| compound | symmetry | case | theory | result | measured |
|---|---|---|---|---|---|
| ordered Cd0.5Hg0.5Te | P3m1 | P3m1 ordering, 38% unlike pairs | PBE | E_f -0.30 eV per atom | - |
| ScLaO3 | P3m1 | P = 2 GPa | rSCAN | computed band gap E_g 4.08 eV | ScLaO3 (Pnma) at ambient pressure: band gap 6.0 eV (onset of optical conductivity) |
| WC2SiO8 | P3 | - | PBEsol | computed band gap E_g 0.00 eV | - |
| NiSi | F-43m | - | MACE-MPA-0 (machine-learned potential) | average volume per atom 17.1 Å3/atom | NiSi (Pnma): volume 12.10 Å³/atom (diffraction) |
| NbO2 | I41/amd | -1% biaxial strain parallel to (001) | PBE | computed band gap E_g 0.00 eV | unstrained NbO2 (I41/a): band gap 0.88 eV |
| Y2SiGeO7 | Cm | ε_[010] = -2%, uniaxial | MACE-MPA-0 (machine-learned potential) | elastic strain energy 1.482 meV per atom; uniaxial stress σ (positive in tension) -1.681 GPa | - |
| fluorite TiO2 | - | - | PBE+D3(BJ) | average volume per atom 9.2 Å3/atom | TiO2 (P42/mnm): volume 10.41 Å³/atom (diffraction) |
| cubic PbTiO3 | Pm-3m | - | optB88-vdW | computed minimum vertical band gap 1.682 eV | - |
| TaScO4 | Cmc21 | P = 10 GPa | r²SCAN | computed band gap E_g 4.28 eV | - |
| ordered In0.5Ga0.5As0.5Sb0.5 | R3m | -4.5% biaxial strain in (0001), no Poisson relaxation | PET-MAD-S 1.6 (machine-learned potential) | elastic strain energy 44.60 meV per atom; mean in-plane stress (negative in compression) -6.081 GPa | - |
| AgSrSF | P4/nmm | - | BLYP | computed band gap E_g 1.40 eV | - |
| Sn2HfSiO8 | Cmmm | +3% biaxial strain parallel to (001) | HSE06@PBE | computed minimum vertical band gap 3.712 eV | - |